First-principles data

We ran DD-RSH-CAM on CuAlSnS4 (I-4) and found that its computed direct band gap is 3.110 eV.
When KInSe2 (C2/c) is measured, the band gap is 2.71 eV (film, UV/visible spectroscopy). We ran GGA-PBEsol on KInSe2 (P-3m1) and found that its computed direct band gap is 1.348 eV.
When Sr$_{3}$Hf$_{2}$PbO$_{9}$ (P$\bar{3}$m1, No. 164) is calculated with DFT-LDA, the computed direct band gap is 3.756 eV.
We ran r2SCAN meta-GGA on SrCaZnAs$_{2}$ (Cmc2$_{1}$, No. 36) and found that its computed direct band gap is 1.161 eV.
When magnesium metavanadate (C2/m, No. 12) ((001) biaxial strain, ε = -1.6%) is calculated with LAK (remark: doubtful: this method may have relaxed the cell to another structure than the given one), the computed direct band gap is 3.240 eV.
When AgCuCdSiSe$_{4}$ (I$\bar{4}$, No. 82) ([110] axis strained uniaxially by +3.6%) is calculated with HLE16, the computed direct band gap is 1.258 eV.
When MgCdSTe (R3m, No. 160) is calculated with HSE06 hybrid DFT, the computed direct band gap is 1.601 eV.
When Ca$_{2}$OS (R$\bar{3}$m, No. 166) is calculated with DD-RSH-CAM, the computed direct band gap is 4.763 eV.
When Ca$_{2}$AuO$_{2}$Br (R$\bar{3}$m, No. 166) is calculated with AM05, the computed direct band gap is 2.894 eV.
We ran evGW0@r²SCAN on Na$_{3}$In$_{3}$SeS$_{5}$ (P31m, No. 157) (under an applied pressure of 0.5 GPa) and found that its computed direct band gap is 3.289 eV.
When MgSn2S2Se (Immm) is calculated with HSE06 hybrid DFT, the computed direct band gap is 1.170 eV.
We ran evGW0@r²SCAN on ScAgO$_{2}$ (P6$_{3}$/mmc, No. 194) (under an applied pressure of 16 GPa) and found that its computed direct band gap is 4.121 eV.
We ran RS-DDH+SOC on Sn$_{3}$SeS$_{5}$ (P3m1, No. 156) ((0001) biaxial strain, ε = +0.75%) and found that its computed direct band gap is 1.966 eV.
We ran evGW0@r²SCAN on AlSeH (P1, No. 1) and found that its computed direct band gap is 4.377 eV.
When Cs$_{2}$AgAuTe$_{2}$ (P$\bar{6}$m2, No. 187) ([0001] axis strained uniaxially by -1%) is calculated with r²SCAN50, the computed direct band gap is 2.663 eV, the total energy per atom referenced to zero strain is 0.385 meV per atom and the longitudinal stress in uniaxial tension (+) or compression (−) is -0.337 GPa.
We ran TASK on BeHgZnSe$_{3}$ (Imm2, No. 44) (in the unit cell of BeHgZnS$_{3}$) and found that its computed direct band gap is 2.258 eV.
We ran WC on diindium pentatelluride (I4/m, No. 87) and found that its computed direct band gap is 1.075 eV.
We ran HSE06 hybrid DFT on K$_{4}$TeSe (P4/mmm, No. 123) (in the unit cell of Rb$_{4}$TeSe) and found that its computed direct band gap is 2.570 eV.
We ran HSE06 hybrid DFT on GeAs$_{4}$STe$_{6}$ (P$\bar{3}$m1, No. 164) and found that its computed direct band gap is 0.589 eV.
In experiments on Ga0.8In0.2As (alloy, F-43m), the band gap is 1.13 eV (film, 300 K, direct; epitaxial single crystal on (100) GaAs, n = 1e17-1e18 cm-3, electroreflectance). When InGa$_{4}$As$_{5}$ (I$\bar{4}$m2, No. 119) is calculated with SOGGA11-X, the computed direct band gap is 2.465 eV.
We ran rMGGAC on Pb$_{6}$CdSe$_{7}$ (I4/mmm, No. 139) and found that its computed direct band gap is 0.954 eV.
When RbHI$_{2}$ (I4/mcm, No. 140) is calculated with PBEsol+D3(BJ), the computed direct band gap is 4.093 eV.
When AgAlSe2 (I-42d) is measured, the band gap is 2.55 eV. When chalcopyrite AgAlSe2 (I-42d) is calculated with HSE06 hybrid DFT, the computed direct band gap is 2.312 eV.
When RbKAuAs (Ama2, No. 40) is calculated with HSE06 hybrid DFT, the computed direct band gap is 1.592 eV.
We ran TM on Mg$_{3}$SnSe$_{4}$ (Cmmm, No. 65) and found that its computed direct band gap is 1.600 eV.
When Ga3AlP4 (R3m) is calculated with HSEsol, the computed direct band gap is 2.596 eV.
When SiGe$_{7}$ (P$\bar{4}$m2, No. 115) (under uniaxial strain of -3% in the [110] direction, other dimensions fixed) is calculated with r2SCAN meta-GGA, the computed direct band gap is 0.695 eV.
When Sb$_{4}$S$_{5}$ (P2$_{1}$, No. 4) (under an applied pressure of 1 GPa) is calculated with TASK, the computed direct band gap is 2.051 eV.
When LiAgSe (Cmme) (on the lattice of LiAgS) is calculated with WC, the computed direct band gap is 2.036 eV.
When In3AlN4 (R-3m) is calculated with HSE06 hybrid DFT, the computed direct band gap is 1.914 eV.
When half-Heusler ZrRuTe ([111] axis strained uniaxially by +2.4%) is calculated with HSE06 hybrid DFT, the computed direct band gap is 1.756 eV, the total energy per atom referenced to zero strain is 6.274 meV per atom and the longitudinal stress in uniaxial tension (+) or compression (−) is 4.161 GPa.
We ran DD-PBE0 on LiZrPtIn (F$\bar{4}$3m, No. 216) ((001) biaxial strain, ε = -1%) and found that its computed direct band gap is 1.801 eV.